## TaAu4 in I4/mmm
r2SCAN meta-GGA results
theoretical E_gap: 0.0 eV

## MoSSe in R3m, sheet, 2 layers
HSE06+D3 results
theoretical E_gap: 1.6 eV
experiment: MoSSe (P3m1): optical gap 1.68 eV (film, 1 layer, photoluminescence)

## IrPt8 in I4/mmm, (001) surface plane, d_slab = 5.8 Å
r2SCAN meta-GGA results
theoretical E_gap: 0.0 eV

## Nb2O5 in P21/m
HSE06+D3 results
theoretical E_gap: 4.3 eV
experiment: Nb2O5 (amorphous): band gap 3.4 eV

## MnAsS4 in C2/m, sheet, 1 layer
HSE06 hybrid DFT results
theoretical E_gap: 0.0 eV

## AgAl3 in Pmmn, (100) surface plane, d_slab = 4.4 Å
r2SCAN meta-GGA results
theoretical E_gap: 0.0 eV

## PbMn2Br6 in C2/m
TASK results
theoretical E_gap: 4.1 eV

## orthorhombic perovskite CaHfS3, (100) surface plane, d_slab = 3.5 Å
GW (G₀W₀@r2SCAN) results
theoretical E_gap: 2.2 eV

## NiO2 in P63mc, sheet, 2 layers
rev-vdW-DF2 results
theoretical E_gap: 1.2 eV

## VWCr2 in Fm-3m, (110) surface, 6.2 Å film
r2SCAN meta-GGA results
theoretical E_gap: 0.0 eV

## Al8C2S7O in Cm
r2SCAN0 results
theoretical E_gap: 4.1 eV

## D022 VPt3, (100) surface plane, d_slab = 7.7 Å
DFT-LDA results
theoretical E_gap: 0.0 eV